V2Sn2S7Se (P3m1) by r²SCAN+D3(BJ)-ATM (remark: doubtful: it includes the strain energy of another functional's geometry) => formation enthalpy -0.7 eV/atom
In (Pm-3m) by r²SCAN+D3(BJ) => near-Fermi-level density of states (DOS, window half-width ≈ 0.2 eV) 0.503 states/eV per atom, mean magnitude of the group velocity on the Fermi surface 14.43 10⁵ m/s
Pd<sub>2</sub>Ni<sub>2</sub>AuIn<sub>5</sub> (Pm, No. 6), +2% biaxial strain in (001), no Poisson relaxation by PET-MAD-S 1.6 (machine-learned potential) => energy relative to the unstrained structure 10.38 meV atom⁻¹, mean in-plane stress σ<sub>∥</sub> (positive = tensile) 4.264 GPa
AuSbS<sub>2</sub> (P4mm, No. 99), -1.2% [110] uniaxial strain by PBE+D3(BJ) (remark: without LO-TO splitting) => highest phonon wavenumber at q = 0 (without LO–TO splitting) 330 cm-1
MoAsBr (R3m), at 1 GPa by GW (G₀W₀@PBE) => theoretical minimum direct band gap 1.153 eV
Ba2CoMoO6 (Fm-3m) by DFT-PBE => calculated density 6.509 g/cc, average nearest-neighbor distance 2.150 Å, lattice constant a 8.125 Å, average Co-site bond length (6 nearest neighbors) 2.114 Å; vs expt.: a = 8.088 Å (295 K, powder X-ray diffraction)
Fe<sub>3</sub>N<sub>4</sub> (Fd-3m, No. 227) by DFT-PBE => near-Fermi-level density of states (DOS, window half-width ≈ 0.4 eV) 0.668 states/eV per atom, near-E<sub>F</sub> spin polarization -25.57 %, maximum local spin moment 1.453 Bohr magnetons
zinc-blende GaN (F-43m), at 6 GPa by HSE06@PBE => theoretical E<sub>gap</sub> 3.3 eV; vs expt.: GaN (zincblende, F-43m) at ambient pressure: band gap 3.3 eV (0 K, direct)
BC8 C, (110) in-plane biaxial strain of +2.4% by SevenNet-l3i5+D3(BJ) (machine-learned potential) => energy relative to the unstrained structure 16.89 meV atom⁻¹, mean in-plane stress σ<sub>∥</sub> (positive = tensile) 20.54 GPa
InAlO3 (Imma) by SevenNet-0 (machine-learned potential) => formation enthalpy -2.2 eV/atom
Hf<sub>2</sub>Ti<sub>3</sub>N<sub>5</sub> (R-3m, No. 166) by PW91 => near-Fermi-level density of states (DOS, window half-width ≈ 0.2 eV) 0.393 states/eV per atom
SnC7 (P-43m) by DFT-PBE => C<sub>44</sub> 207.3 GPa, isotropic Poisson ratio (VRH) 0.204, Vickers hardness H<sub>V</sub> from an empirical formula 29.48 GPa, aggregate compressional wave velocity V<sub>P</sub> 10.08 km s⁻¹, polycrystalline shear wave velocity 6.147 km s⁻¹, elastic Debye temperature θ<sub>D</sub> 1004 K
Ca3TiCAs2 (P-6m2), at 4 GPa by DFT-PBE (remark: not the ground state) => average volume per atom 22 Å^3/atom
AlBAs<sub>2</sub> (C2/m, No. 12) by rev-vdW-DF2 => calculated density 4.225 g/cc, average nearest-neighbor distance 2.104 Å, lattice constant a 12.57 Å, lattice constant b 3.636 Å, unit cell dimension c 6.537 Å, angle β between the conventional lattice vectors a and c 99.25 deg
tetragonal BaFe<sub>2</sub>As<sub>2</sub> (I4/mmm, No. 139), +1.6% [001] uniaxial strain by PET-OMat-S (machine-learned potential) => energy relative to the unstrained structure 0.703 meV atom⁻¹, longitudinal stress in uniaxial tension (+) or compression (−) 0.541 GPa
Sn3Si7C2 (P3m1) by PET-OMAD-S (machine-learned potential) => average volume per atom 21 Å^3/atom
D022 HfAl3 (I4/mmm) by vdW-DF-cx => average volume per atom 17 Å^3/atom
HfCl<sub>3</sub> (P6<sub>3</sub>/mcm, No. 193), pressurized to 1.5 GPa by revTPSS (remark: doubtful) => near-Fermi-level density of states (DOS, window half-width ≈ 0.2 eV) 0.348 states/eV per atom
hcp Cu by PBE+D3(BJ) => average volume per atom 11 Å^3/atom; vs expt.: Cu (Fm-3m): volume 11.81 Å³/atom (diffraction)
bcc Na, pressurized to 6 GPa by PW91 => average volume per atom 25 Å^3/atom; vs expt.: Na (Im-3m) at ambient pressure: volume 39.49 Å³/atom (293 K, diffraction)
Ga<sub>5</sub>BP<sub>6</sub> (Cm, No. 8) by DFT-r2SCAN => average electron effective mass 0.31 m0
shandite-type Ni<sub>3</sub>Sn<sub>2</sub>S<sub>2</sub>, pressurized to 10 GPa by rev-vdW-DF2 => near-Fermi-level density of states (DOS, window half-width ≈ 0.2 eV) 0.501 states/eV per atom
TiMoB<sub>4</sub> (Pmmm, No. 47) by MACE-MPA-0 (machine-learned potential) => average volume per atom 9 Å^3/atom
MnZrO3 (R3c) by SevenNet-0 (machine-learned potential) => VRH shear modulus G 56.58 GPa, Hill Young's modulus E<sub>H</sub> 149.9 GPa, C<sub>11</sub> 232.1 GPa, C<sub>12</sub> 121.0 GPa, C<sub>13</sub> 100.6 GPa, C<sub>33</sub> 185.9 GPa
CsTlCl<sub>2</sub> (P-3m1, No. 164) by PBE0@PBE => theoretical minimum direct band gap 5.375 eV
cubic Laves phase ZrV<sub>2</sub>, (001) in-plane biaxial strain of +2.4% by DFT (LDA) => average volume per atom 16 Å^3/atom; vs expt.: unstrained ZrV2 (Fd-3m): volume 17.15 Å³/atom (diffraction)
Fe (Fm-3m, No. 225), +4.5% biaxial strain in (110), no Poisson relaxation by DFT-r2SCAN => magnetization M 2.6 μB per atom; vs expt.: unstrained Fe (cubic): saturation moment per atom 2.23 μB
CdZnTe<sub>2</sub> (R3m, No. 160), +2% biaxial strain in (0001), no Poisson relaxation by DFT (LDA) => harmonic mean of the directional hole effective masses 0.154 m0, energy relative to the unstrained structure 8.307 meV atom⁻¹, mean in-plane stress σ<sub>∥</sub> (positive = tensile) 2.066 GPa
Sc<sub>2</sub>GaN<sub>3</sub> (Immm, No. 71) by DFT (LDA) => theoretical E<sub>gap</sub> 0.8 eV
ZnHgBr<sub>4</sub>, two-dimensional crystal, under an in-plane biaxial strain of +3.6% by HSE06@PBE => electron affinity χ 4.5 eV
NbMo<sub>5</sub>N<sub>6</sub> (C2/m, No. 12), +3% [001] uniaxial strain by vdW-DF => near-Fermi-level density of states (DOS, window half-width ≈ 0.4 eV) 0.462 states/eV per atom
PbZnSSe (Pmm2, No. 25) by PET-MAD-S 1.6 (machine-learned potential) => formation enthalpy -0.6 eV/atom